{"compound": "PtS2", "space_group": "P63mc", "system": "on the lattice of PbS2", "method": "MVS", "hole eff. mass (directional harmonic avg.) [m_0]": 1.040}
{"compound": "Ba₃GeS₄", "space_group": "P4/mmm, No. 123", "method": "mBJ", "hole eff. mass (directional harmonic avg.) [m_0]": 0.442}
{"compound": "C₂H₈MnN₂O₄Te₂", "space_group": "P2₁/c, No. 14", "system": "under 8 GPa", "method": "HSE06", "remark": "doubtful", "hole eff. mass (directional harmonic avg.) [m_0]": 0.730}
{"compound": "CaCdOS", "space_group": "P6₃mc, No. 186", "system": "uniaxially strained by +1% along [0001]", "method": "PBEsol", "hole eff. mass (directional harmonic avg.) [m_0]": 0.494, "strain energy [meV/atom]": 0.443, "applied uniaxial stress (σ > 0 for tension) [GPa]": 0.793}
{"compound": "MgGeO₃", "space_group": "P2₁/m, No. 11", "system": "under 1 GPa", "method": "r2SCAN+D3(BJ)", "hole eff. mass (directional harmonic avg.) [m_0]": 3.780}
{"compound": "C₁₈H₁₂N₂O₂", "space_group": "P1̄, No. 2", "method": "rVV10", "hole eff. mass (directional harmonic avg.) [m_0]": 2.987}
{"compound": "KNCO", "space_group": "R3m, No. 160", "method": "OFR2", "hole eff. mass (directional harmonic avg.) [m_0]": 2.587}
{"compound": "MgHgZnTe₃", "space_group": "Imm2, No. 44", "system": "+5.4% shear deformation between [010] and [001]", "method": "r2SCAN", "hole eff. mass (directional harmonic avg.) [m_0]": 0.254, "strain energy [meV/atom]": 6.423, "τ [GPa]": 1.176}
{"compound": "GeIBr₂", "space_group": "C2/m, No. 12", "system": "under 3 GPa", "method": "r2SCAN+D3(BJ)", "remark": "doubtful", "hole eff. mass (directional harmonic avg.) [m_0]": 1.506}
{"compound": "TaO₂", "space_group": "I4₁/a, No. 88", "system": "+3% shear deformation between [110] and [001]", "method": "r2SCAN+SOC", "hole eff. mass (directional harmonic avg.) [m_0]": 2.555, "strain energy [meV/atom]": 3.382, "τ [GPa]": 3.087}
{"compound": "15R-SiC", "system": "uniaxially strained by +0.8% along [11̄00]", "method": "mBJ", "hole eff. mass (directional harmonic avg.) [m_0]": 0.737, "lab value": "unstrained SiC (phase not stated): hole mass 1 m_e"}
{"compound": "SrMoS₄", "space_group": "I4₁/amd, No. 141", "system": "under biaxial strain of +3% in the (001) plane", "method": "r2SCAN", "hole eff. mass (directional harmonic avg.) [m_0]": 2.029, "strain energy [meV/atom]": 6.778, "mean in-plane stress (negative in compression) [GPa]": 1.227}
{"compound": "CsMnBr3", "space_group": "Pm-3m", "system": "on the lattice of CsMnCl3", "method": "PBEsol", "hole eff. mass (directional harmonic avg.) [m_0]": 0.582, "largest single-site spin moment (m_max) [Bohr magnetons]": 3.980, "lab value": "unstrained CsMnBr3 (P63/mmc): ordered moment 3.3 μB (for Mn, extrapolated to 0 K, by neutron scattering)"}
{"compound": "PSF₃", "space_group": "Pmn2₁, No. 31", "system": "under 8 GPa", "method": "r2SCAN+D3(BJ)", "hole eff. mass (directional harmonic avg.) [m_0]": 1.349}
{"compound": "HfSn4S4Se6", "space_group": "P3m1", "method": "LDA", "hole eff. mass (directional harmonic avg.) [m_0]": 0.643}
{"compound": "MgBeZn₄Se₆", "space_group": "P3m1, No. 156", "method": "SCAN+rVV10", "hole eff. mass (directional harmonic avg.) [m_0]": 0.382}